Computed values

BaRhO6Br in P312 was studied in MACE-MPA-0+D3(BJ) (machine-learned potential), where its shear modulus (Hill average) equals 19.07 GPa, its Young's modulus (Hill average) equals 51.91 GPa, its elastic constant C11 equals 95.81 GPa, its elastic constant C12 equals 63.71 GPa, its elastic constant C13 equals 35.16 GPa and its elastic constant C33 equals 103.4 GPa. AgCu8 in I4/mmm was studied in EAM (force field), where its shear modulus (Hill average) equals 31.76 GPa, its Young's modulus (Hill average) equals 87.36 GPa, its elastic constant C11 equals 155.6 GPa, its elastic constant C12 equals 67.50 GPa, its elastic constant C13 equals 117.8 GPa and its elastic constant C33 equals 183.3 GPa. Ta2CrCo in P4/mmm was studied in PET-OMat-S (machine-learned potential), where its shear modulus (Hill average) equals 72.40 GPa, its Young's modulus (Hill average) equals 194.9 GPa, its elastic constant C11 equals 330.0 GPa, its elastic constant C12 equals 160.5 GPa, its elastic constant C13 equals 144.5 GPa and its elastic constant C33 equals 338.6 GPa. V2Al in Fmmm was studied in PET-OMat-S (machine-learned potential), where its shear modulus (Hill average) equals 45.19 GPa, its Young's modulus (Hill average) equals 123.2 GPa, its energy relative to the I4/mmm structure equals 50.44 meV/atom, its Poisson's ratio (Hill average) equals 0.364, its longitudinal speed of sound in a polycrystal equals 6.450 km/s and its transverse speed of sound in a polycrystal equals 2.984 km/s. CuGePS in R3m was studied in PET-OMAD-S (machine-learned potential), where its shear modulus (Hill average) equals 36.62 GPa, its Young's modulus (Hill average) equals 96.03 GPa, its elastic constant C11 equals 133.4 GPa, its elastic constant C12 equals 58.79 GPa, its elastic constant C13 equals 52.53 GPa and its elastic constant C33 equals 170.3 GPa. Sn2Ge5Se7 in R-3m was studied in MACE-MPA-0 (machine-learned potential), where its shear modulus (Hill average) equals 27.91 GPa, its Young's modulus (Hill average) equals 72.11 GPa, its elastic constant C11 equals 92.83 GPa, its elastic constant C12 equals 31.11 GPa, its elastic constant C13 equals 47.89 GPa and its elastic constant C33 equals 80.61 GPa. Fe5B2 in Cmmm was studied in DFT (PBEsol), where its shear modulus (Hill average) equals 136.6 GPa, its Young's modulus (Hill average) equals 344.1 GPa, its Poisson's ratio (Hill average) equals 0.259, its longitudinal speed of sound in a polycrystal equals 7.377 km/s, its transverse speed of sound in a polycrystal equals 4.206 km/s and its elastic Debye temperature equals 663.2 K. Within r2SCAN meta-GGA, Tl2MnSnTe4 in I-42m is found to have a shear modulus (Hill average) of 12.50 GPa, a Young's modulus (Hill average) of 31.80 GPa, a largest spin moment on one atom of 4.517 μB, a Poisson's ratio (Hill average) of 0.272, a longitudinal speed of sound in a polycrystal of 2.421 km/s and a transverse speed of sound in a polycrystal of 1.355 km/s. Within PET-OMAD-S (machine-learned potential), RbIn2TlSe4 in P-6m2 is found to have a shear modulus (Hill average) of 17.74 GPa, a Young's modulus (Hill average) of 46.58 GPa, an elastic constant C11 of 65.54 GPa, an elastic constant C12 of 32.81 GPa, an elastic constant C13 of 27.66 GPa and an elastic constant C33 of 66.34 GPa. LiZnSeH in R-3m was studied in PET-OMAD-S (machine-learned potential), where its shear modulus (Hill average) equals 18.91 GPa, its Young's modulus (Hill average) equals 48.14 GPa, its elastic constant C11 equals 77.40 GPa, its elastic constant C12 equals 29.43 GPa, its elastic constant C13 equals 23.06 GPa and its elastic constant C33 equals 36.84 GPa. MnFe2PdNi2 in Pmmm was studied in SevenNet-l3i5 (machine-learned potential) (remark: not the ground state), where its shear modulus (Hill average) equals 56.96 GPa, its Young's modulus (Hill average) equals 155.1 GPa, its Poisson's ratio (Hill average) equals 0.361, its longitudinal speed of sound in a polycrystal equals 5.455 km/s, its transverse speed of sound in a polycrystal equals 2.543 km/s and its elastic Debye temperature equals 369.7 K. vacancy-ordered double perovskite Rb2SeBr6 in Fm-3m was studied in DFT (PBEsol), where its shear modulus (Hill average) equals 7.24 GPa, its Young's modulus (Hill average) equals 18.47 GPa, its elastic constant C11 equals 20.64 GPa, its elastic constant C12 equals 10.30 GPa and its elastic constant C44 equals 9.07 GPa. Within MACE-MPA-0 (machine-learned potential), Li2NbO3 in Immm is found to have a shear modulus (Hill average) of 84.58 GPa, a Young's modulus (Hill average) of 210.9 GPa, a Poisson's ratio (Hill average) of 0.247, a longitudinal speed of sound in a polycrystal of 7.462 km/s, a transverse speed of sound in a polycrystal of 4.326 km/s and an elastic Debye temperature of 675.4 K. Within SevenNet-0 (machine-learned potential), AuRhS2 in P6_3/mmc is found to have a shear modulus (Hill average) of 16.94 GPa, a Young's modulus (Hill average) of 47.87 GPa, an elastic constant C11 of 100.5 GPa, an elastic constant C12 of 64.27 GPa, an elastic constant C13 of 88.61 GPa and an elastic constant C33 of 221.0 GPa. Within CHGNet 0.3.0 (machine-learned potential), KBe4As3 in P4/mmm is found to have a shear modulus (Hill average) of 11.35 GPa, a Young's modulus (Hill average) of 30.82 GPa, an elastic constant C11 of 67.90 GPa, an elastic constant C12 of 24.81 GPa, an elastic constant C13 of 26.80 GPa and an elastic constant C33 of 41.52 GPa. Within SevenNet-l3i5 (machine-learned potential), VCoSi in R-3m is found to have a shear modulus (Hill average) of 18.66 GPa, a Young's modulus (Hill average) of 54.19 GPa, an elastic constant C11 of 231.7 GPa, an elastic constant C12 of 196.3 GPa, an elastic constant C13 of 158.0 GPa and an elastic constant C33 of 222.8 GPa. Within DFT (PBEsol), K2ReF6 in P-3m1 is found to have a shear modulus (Hill average) of 13.79 GPa, a Young's modulus (Hill average) of 35.90 GPa, an elastic constant C11 of 55.03 GPa, an elastic constant C12 of 21.03 GPa, an elastic constant C13 of 20.17 GPa and an elastic constant C33 of 41.83 GPa. YPS in Pnma was studied in DFT (PBEsol), where its shear modulus (Hill average) equals 66.52 GPa, its Young's modulus (Hill average) equals 162.2 GPa, its Poisson's ratio (Hill average) equals 0.219, its longitudinal speed of sound in a polycrystal equals 6.444 km/s, its transverse speed of sound in a polycrystal equals 3.864 km/s and its elastic Debye temperature equals 478.0 K. BaAg2AlS4 in I-42m was studied in PET-MAD-S 1.6 (machine-learned potential), where its shear modulus (Hill average) equals 23.06 GPa, its Young's modulus (Hill average) equals 61.00 GPa, its elastic constant C11 equals 104.3 GPa, its elastic constant C12 equals 63.98 GPa, its elastic constant C13 equals 36.04 GPa and its elastic constant C33 equals 65.00 GPa. Zr3Nb2C4 in C2/m was studied in PET-MAD-S 1.6 (machine-learned potential), where its shear modulus (Hill average) equals 137.3 GPa, its Young's modulus (Hill average) equals 332.8 GPa, its Poisson's ratio (Hill average) equals 0.212, its longitudinal speed of sound in a polycrystal equals 7.397 km/s, its transverse speed of sound in a polycrystal equals 4.471 km/s and its elastic Debye temperature equals 615.9 K. Within SevenNet-0 (machine-learned potential), HfW2 in P6_3/mmc is found to have a shear modulus (Hill average) of 51.55 GPa, a Young's modulus (Hill average) of 143.6 GPa, an elastic constant C11 of 295.9 GPa, an elastic constant C12 of 188.2 GPa, an elastic constant C13 of 186.2 GPa and an elastic constant C33 of 305.6 GPa. Within PET-OMat-S (machine-learned potential), Pb3Cd2Te5 in R-3m is found to have a shear modulus (Hill average) of 15.39 GPa, a Young's modulus (Hill average) of 40.77 GPa, an elastic constant C11 of 56.07 GPa, an elastic constant C12 of 28.25 GPa, an elastic constant C13 of 30.73 GPa and an elastic constant C33 of 57.68 GPa. Cr7Ir in P4/mmm was studied in SevenNet-0 (machine-learned potential), where its shear modulus (Hill average) equals 31.55 GPa, its Young's modulus (Hill average) equals 90.56 GPa, its elastic constant C11 equals 276.9 GPa, its elastic constant C12 equals 239.3 GPa, its elastic constant C13 equals 194.8 GPa and its elastic constant C33 equals 288.1 GPa. Within PET-OMat-S (machine-learned potential), HfZr2Cu in P4/mmm is found to have a shear modulus (Hill average) of 49.93 GPa, a Young's modulus (Hill average) of 129.2 GPa, an elastic constant C11 of 170.8 GPa, an elastic constant C12 of 64.90 GPa, an elastic constant C13 of 81.81 GPa and an elastic constant C33 of 142.9 GPa. Within SevenNet-0 (machine-learned potential), La10Ag8LiZn in I4/mmm is found to have a shear modulus (Hill average) of 8.67 GPa, a Young's modulus (Hill average) of 24.50 GPa, an elastic constant C11 of 60.04 GPa, an elastic constant C12 of 38.27 GPa, an elastic constant C13 of 42.80 GPa and an elastic constant C33 of 55.50 GPa. SiS2 in C2/m was studied in DFT (PBEsol), where its shear modulus (Hill average) equals 49.27 GPa, its Young's modulus (Hill average) equals 119.4 GPa, its Poisson's ratio (Hill average) equals 0.211, its longitudinal speed of sound in a polycrystal equals 6.671 km/s and its transverse speed of sound in a polycrystal equals 4.035 km/s. Within PET-MAD-S 1.6 (machine-learned potential), PtPd2Mg in P4/mmm is found to have a shear modulus (Hill average) of 48.72 GPa, a Young's modulus (Hill average) of 130.7 GPa, a highest zone-centre vibration of the computed cell of 267.4 cm⁻¹, a Poisson's ratio (Hill average) of 0.342, a longitudinal speed of sound in a polycrystal of 4.138 km/s and a transverse speed of sound in a polycrystal of 2.030 km/s. Ag3Cu4 in I4/mmm was studied in EAM (force field) (remark: doubtful: it relaxed to a cell whose proportions differ from the given one's by over 8%), where its shear modulus (Hill average) equals 35.22 GPa, its Young's modulus (Hill average) equals 96.75 GPa, its elastic constant C11 equals 194.9 GPa, its elastic constant C12 equals 85.23 GPa, its elastic constant C13 equals 120.2 GPa and its elastic constant C33 equals 127.0 GPa. Within PET-MAD-S 1.6 (machine-learned potential), BaMoO4 in I41/amd is found to have a shear modulus (Hill average) of 19.62 GPa, a Young's modulus (Hill average) of 52.87 GPa, an elastic constant C11 of 103.0 GPa, an elastic constant C12 of 25.70 GPa, an elastic constant C13 of 33.50 GPa and an elastic constant C33 of 135.1 GPa. InGa5Sb3As3 in Pmm2 was studied in SevenNet-0 (machine-learned potential), where its shear modulus (Hill average) equals 18.39 GPa, its Young's modulus (Hill average) equals 48.43 GPa, its Poisson's ratio (Hill average) equals 0.316, its Vickers hardness (empirical estimate) equals 2.777 GPa, its longitudinal speed of sound in a polycrystal equals 3.601 km/s and its transverse speed of sound in a polycrystal equals 1.866 km/s. Within DFT (PBEsol), KBa2O6Br in R-3 is found to have a shear modulus (Hill average) of 23.17 GPa, a Young's modulus (Hill average) of 63.29 GPa, an elastic constant C11 of 97.91 GPa, an elastic constant C12 of 60.77 GPa and an elastic constant C13 of 68.22 GPa. Within MACE-MPA-0 (machine-learned potential), rock-salt ZrC in Fm-3m is found to have a shear modulus (Hill average) of 187.9 GPa, a Young's modulus (Hill average) of 459.8 GPa, an elastic constant C11 of 528.4 GPa, an elastic constant C12 of 151.7 GPa, an elastic constant C44 of 187.6 GPa and a Poisson's ratio (Hill average) of 0.224. As measured, it has a shear modulus of 173 GPa (face-centred cubic), a Young's modulus of 400 GPa (B1), a C11 of 470 GPa (roughly, at room temperature, from phonon dispersion curves), a C12 of 98.7 GPa (single crystal, 298 K, carbon-deficient, ZrC0.89 to ZrC0.94), a C44 of 159.3 GPa (cubic, single crystal, 298 K) and a Poisson's ratio of 0.19 (298 K).